DFT results

SrGeH in Cmcm; linear response in r²SCAN; λe-ph 0.57
WAlB MAB phase; linear response in PBEsol; λe-ph 0.25
Ba2CdBi in Fm-3m; linear response in PBEsol; λe-ph 0.90
half-Heusler MgAuSn in F4̄3m; linear response in r²SCAN; λe-ph 0.31
La₃Al in Pm3̄m; linear response in PBEsol; λe-ph 1.64; vs experiment: electron–phonon coupling constant 0.88 (single crystal, by McMillan's formula, McMillan equation)
Y₂BeGe₂ in P4/mbm; linear response in PBEsol; λe-ph 0.36
Hf3NbPb2C2 in P3m1; linear response in PBEsol; λe-ph 0.50
La₂Cu₂Cd in P4/mbm; linear response in PBEsol; λe-ph 0.68